Simulation summary

Within r²SCAN, the lanthanum silver magnesium fluoride LaAgMg2F8 [I4/mmm] is found to have a net magnetic moment μ of 0.00 μ_B/atom. orthorhombic-I hafnium(IV) oxide [Pbca] was studied in HSE06+D3, where its calculated direct band gap equals 6.19 eV, its ρ_calc equals 10.74 g/cm^3 and its energy relative to the most stable decomposition products equals 7 meV atom⁻¹. In the lab, HfO2 (monoclinic, P21/c) shows a smallest direct gap of 5.61 eV (powder, 300 K, diffuse reflectance). In the lab, HfO2 (phase not stated) shows a density of 10.108 g/cm³ (X-ray diffraction). Tl3O4 [Fd-3m] was studied in Meep, on r2SCAN, where its WGP ER (λ = 365 nm) equals 4.8 dB and its wire-grid transmittance T at λ = 365 nm equals 77 %. A (001) slab of MgSiO3 (magnesium metasilicate) [P-1] was studied in r²SCAN, where its surface formation energy equals 0.64 J m⁻². Ba2Sc2O5 [Ima2] (temperature: 300) was studied in r²SCAN, where its maximum directional lattice thermal conductivity at room temperature from the Boltzmann transport equation with r2SCAN equals 3.83 W/(m K), its average lattice thermal conductivity κL at room temperature without isotope scattering (Boltzmann transport equation, r2SCAN) equals 3.19 W/(m K), its four-phonon scattering rate of heat-carrying phonons normalized to their total rate at room temperature (Boltzmann equation, r2SCAN functional) equals 9.4 %, its phonon MFP at 50% of cumulative κL at room temperature from the Boltzmann transport equation with r2SCAN equals 47.6 nm, its lattice contribution to the thermal conductivity along a at room temperature (Boltzmann transport, r2SCAN functional) equals 2.70 W/(m K) and its component of the lattice thermal conductivity tensor along b at room temperature (DFT-r2SCAN, BTE) equals 3.02 W/(m K). the yttrium zirconium nitride YZr4N6 [Cmcm] was studied in r²SCAN, where its spectral width of the transparent region above the lowest plasmon frequency equals 0.10 eV, its spectral bandwidth of optical hyperbolicity equals 0.40 eV, its C* equals 13, its CIE 1976 lightness (L*) equals 52, its redness (a*) equals -2 and its colour coordinate b* equals -12. Within Boltzmann equation in the hybrid HSE06, the copper nickel manganese oxide CuNiMnO4 [P4_322] (temperature: 300, grain: 20) (remark: without scattering by spins) is found to have an orientationally averaged κph at room temperature from the BTE with HSE06 force constants of 3.32 W/(m K), a LTC in the most thermally resistive direction at room temperature from the phonon Boltzmann equation at the HSE06 level of 2.84 W/(m K), a ratio of maximum to minimum directional lattice thermal conductivity at room temperature from the Boltzmann transport equation with HSE06 of 1.51 and a HSE06 mean lattice thermal conductivity κ_lat at room temperature including boundary scattering in 20 nm grains of 2.02 W/(m K). Within r²SCAN, the potassium magnesium telluride K2MgTe2 [Ibam] is found to have a shear modulus of 8 GPa and a Young's modulus of 20 GPa. A (110) slab of N1 Na5 O4 W1 [Cmc2_1] was studied in r2SCAN+rVV10, where its valence band maximum below the vacuum level equals 3.86 eV. the cobalt gallium germanide Co4GaGe3 [R3] was studied in r²SCAN, where its E_form equals -0.09 eV/atom. the Zr-Fe-Ga compound Zr6FeGa2 [P-62m] was studied in PBEsol, Reuss's bound at 300 K, where its PBEsol Reuss bulk modulus KR at room temperature equals 112.8 GPa. Within Ziman's formula (on r2SCAN's electron-phonon coupling, with PBEsol's spin-orbit correction), the Rh-Pb compound RhPb2 [I4/mcm] is found to have a phonon-limited TCR at room temperature (r2SCAN, including any SOC correction) of 0.340 % per K. Within PBEsol, the La-Ir-In compound LaIrIn2 [Cmcm] is found to have a shear modulus of 30 GPa and a Young's modulus of 81 GPa. SiTe2 (silicon ditelluride) [I-42d] was studied in HSE06+D3, where its net magnetic moment μ equals 0.00 μ_B/atom. Within at 0 K, r2SCAN+rVV10, the strontium tin arsenide Sr14Sn3As12 [R3] is found to have a largest linear electro-optic coefficient at constant strain of 2.57 pm/V, a maximum n³r (clamped) of 75.1 pm/V and a maximum clamped electro-optic figure of merit n³r/ε (ε along the field) of 3.84 pm/V. Within r²SCAN, ErAs [Fm-3m] is found to have a spectral bandwidth of optical hyperbolicity of 0.00 eV, a C* of 2, a CIE 1976 lightness (L*) of 66, a redness (a*) of 2, a colour coordinate b* of 1 and a minimum principal-axis plasma energy ħω_p,min of 2.03 eV.